First-principles data

Calculations on ZnSnO3 (P4/mbm) with r²SCAN yield an onset energy of strong light absorption (abs. coeff. 10/μm) of 3.308 eV, an optical reflectivity at a wavelength of 589 nm of 14.50 %, a refractive index at 589 nm of 2.222, a refractive index at 193 nm of 2.152 and an extinction coefficient κ (λ = 193 nm) of 0.597.
Calculations on C28H14O6 (P2_1/c) (P = 4 GPa) with rVV10 (remark: doubtful: the cell isn't fully relaxed) yield a hole conductivity effective mass (directional harmonic mean) of 1.803 m_e.
Calculations on Ba2Lu2S5 (Ima2) with r²SCAN (remark: doubtful: it includes the strain energy of another functional's geometry) yield a ΔEf of -2.35 eV/atom.
With r²SCAN, we obtain for orthorhombic perovskite ScAlO3 an atomic volume of 9.3 Å³/atom. Experimentally, ScAlO3 (Pnma) has a volume of 9.30 Å³/atom (diffraction).
With r²SCAN, we obtain for MgCu2Zn3Si2 (P3m1) an atomic volume of 15.2 Å³/atom.
With TASK, we obtain for LiHfCoGe (F-43m) (lattice parameters set to LiHfIrGe values) a highest spin moment of any atom of 0.001 μ_B.
With GGA-PBEsol, we obtain for Nb5MnPt4 (P4/mmm) (on the lattice of Nb5MnRh4) a computed band gap Eg of 0.00 eV.
Calculations on CsScS2 (P6_3/mmc) with r²SCAN yield a unit cell dimension a of 3.883 Å, a cell parameter along the c axis of 15.91 Å, a crystallographic density Dx of 3.867 g/cm³ and a mean NN distance of 2.833 Å.
Calculations on Ti2VMoS8 (Pmm2) with BEEF-vdW (remark: doubtful: it includes the strain energy of another functional's geometry) yield a ΔEf of -1.02 eV/atom.
Calculations on PtS (P4_2/m) (-2% (100) biaxial strain) with HSE yield an atomic volume of 16.7 Å³/atom. Experiment gives unstrained PtS (P42/mmc) a volume of 18.36 Å³/atom (diffraction).
With WC, we obtain for In3Al2N3As2 (Cm) (remark: doubtful: it includes the strain energy of another functional's geometry) a ΔEf of -0.28 eV/atom.
With HSE03+SOC, we obtain for SrAuAs (P-6m2) (+2.4% (0001) biaxial strain, out-of-plane dimension fixed) a computed band gap Eg of 0.00 eV.
Calculations on Y2Ir2Co (Immm) (P = 10 GPa) with PET-OMat-S (machine-learned potential) yield an atomic volume of 18.2 Å³/atom.
Calculations on TiSe2 (P6_3mc) with rev-vdW-DF2 yield a bulk modulus K of 36 GPa.
With HSE, we obtain for wolframite-type MnMoO4 (P2/c) a computed band gap Eg of 1.68 eV.
Calculations on Ni3Fe (I4/mmm) (lattice parameters set to Ni3Sn values) with HSE yield a net magnetic moment μ of 1.45 Bohr magnetons per atom. Measurements on unstrained Ni3Fe (Cu3Au type, Pm-3m) find a saturation moment per atom of 1.2 μB (0 K, ordered state).
With r²SCAN, we obtain for SrMg2Pd (Cmcm) a crystallographic density Dx of 3.973 g/cm³ and a mean NN distance of 2.870 Å.
Calculations on Hf2VC2N (Imm2) with GGA-PBEsol yield a DOS near EF (about ±0.2 eV) of 0.387 states/eV per atom.
Calculations on MnWN2 (P6_3/mmc) with DFT-LDA (remark: doubtful) yield a spin polarisation of the electronic states near the Fermi level of -3.34 %.
With r²SCAN, we obtain for Al3AsSeS2 (Cm) a computed band gap Eg of 0.00 eV.
With SevenNet-l3i5 (machine-learned potential), we obtain for LiAgPbN2 (P-4m2) a ΔEf of 0.62 eV/atom.
Calculations on KHCO3 (P-1) with MACE-MPA-0 (machine-learned potential) yield an atomic volume of 13.5 Å³/atom.
Calculations on TiNiCo2 (P4/mmm) (at 5 GPa) with DFT-LDA yield a computed band gap Eg of 0.00 eV.
With WC, we obtain for TiAl3-type Pd3In (I4/mmm) a DOS near EF (about ±0.2 eV) of 0.441 states/eV per atom and a ⟨vF⟩ of 5.928 10⁵ m/s.
With r²SCAN, we obtain for TiMoTaC3 (P3m1) (-1% strain applied along the [0001] axis) an atomic volume of 10.5 Å³/atom.
Calculations on V3Ni (Pm-3n) (on the lattice of V3Ir) with rVV10 (remark: doubtful) yield a highest spin moment of any atom of 0.000 μ_B.
With r²SCAN, we obtain for Ca3Ti2O7 (Cmc2_1) (+1.5% (001) biaxial strain) a distance from O to its farthest first-shell neighbor of 1.991 Å and an out-of-plane strain normal to (001) of -1.427 %.
Calculations on zinc-blende BeS (F-43m) (+0.75% biaxial strain in the (111) plane) with HSE yield a unit cell dimension a of 4.871 Å, a crystallographic density Dx of 2.361 g/cm³, a mean NN distance of 2.100 Å, a minimum distance from S to its nearest neighbors of 2.100 Å, a distance from S to its farthest first-shell neighbor of 2.112 Å and an out-of-plane strain normal to (111) of -0.278 %. As measured, unstrained BeS (cubic, F-43m) has a density of 2.36 g/cm³ (298 K). As measured, unstrained BeS (sphalerite, F-43m) has a = 4.86 Å (powder).
Calculations on C8H14O6Se2 (P-1) (lattice parameters set to C8H14O6S2 values) with B3LYP+SOC yield a computed minimum direct band gap of 6.246 eV.
Calculations on Zr6O3N (R3) with SevenNet-l3i5 (machine-learned potential) yield an atomic volume of 14.4 Å³/atom.
Calculations on GaB3N3As (P3m1) with SevenNet-l3i5 (machine-learned potential) yield an atomic volume of 9.3 Å³/atom.
With r²SCAN, we obtain for In2SnGeGa2Se6 (Amm2) (+0.75% (001) biaxial strain) a unit cell dimension a of 5.736 Å, a b of 5.729 Å, a cell parameter along the c axis of 17.51 Å, a crystallographic density Dx of 5.968 g/cm³, a mean NN distance of 2.782 Å and a minimum distance from In to its nearest neighbors of 2.865 Å.